DFT results

| compound | space group | theory | calculated smallest direct gap [eV] | experiment |
|---|---|---|---|---|
| Ba2CN2Br2 | C2/m | DD-RSH-CAM+SOC | 6.596 | - |
| MgHgTe2 | Pmn21 | TPSS | 0.503 | - |
| Li2RbPS4 | I-42m | r2SCAN+SOC | 2.854 | - |
| MgAl2S4 | P-42m | HSE12 | 4.548 | MgAl2S4 (Pnma): band gap 4.14 eV (single crystal, 300 K, optical energy gap) |